DFT results

Formula	Symmetry	Case	Method	Remark	Result	experiment
TaSiC2	P-6m2	-	PBEsol	doubtful	avg. Fermi velocity vF 5.355 10⁵ m/s	-
trigonal Hf₂ZrC₃	P3̄m1, trigonal	-	PET-OMAD-S (machine-learned potential)	-	average volume per atom 12.4 Å³ per atom	-
tetragonal TiWCN	P4/mmm, tetragonal	-	r2SCAN	-	E_form -0.67 eV/atom	-
CuS2	Pnnm	-	PBEsol	without LO-TO splitting	maximum zone-center phonon frequency (no LO-TO splitting) 504 cm^-1	CuS2 (Pa-3): highest zone-centre phonon = 512 cm⁻¹ (powder, Raman scattering in a diamond anvil cell)
rhombohedral Ba₂NH (barium nitride hydride)	R3̄m, rhombohedral	(0001)-plane biaxial strain: +0.5%	r2SCAN+rVV10	-	calculated direct band gap 1.528 eV	-
zinc-blende CdTe	F-43m	+1.5% biaxial strain in the (001) plane, other dimensions held	PBEsol	-	hole effective mass (harmonic mean over directions) 0.120 m_e; strain-induced change in total energy 4.004 meV/atom; average in-plane stress (tensile positive) 1.252 GPa	unstrained CdTe (F-43m): hole mass = 0.72 m_e
hexagonal WVN₂	P6̄m2, hexagonal	-	MACE-MPA-0 (machine-learned potential)	without LO-TO splitting	maximum zone-center phonon frequency (no LO-TO splitting) 450 cm^-1	-
hexagonal zinc sulphide	-	(0001)-plane biaxial strain: +2%	HSE06	-	calculated direct band gap 3.422 eV	unstrained ZnS (2H, P63mc): band gap = 3.91 eV (2 K, gap at Gamma)
rhombohedral LiNO₃ (lithium nitrate)	R3̄c, rhombohedral	-	r2SCAN	-	calculated band-gap energy 3.58 eV	-
NaCl (sodium chloride)	-	-	PBEsol	-	conduction-band effective mass 0.39 m_e	-
tetragonal ScCuAs₂	P4/nmm, tetragonal	-	PET-OMAD-S (machine-learned potential)	without LO-TO splitting	maximum zone-center phonon frequency (no LO-TO splitting) 232 cm^-1	-
tetragonal GaAlSb₂	P4̄m2, tetragonal	-	PBE	-	average volume per atom 30.4 Å³ per atom	-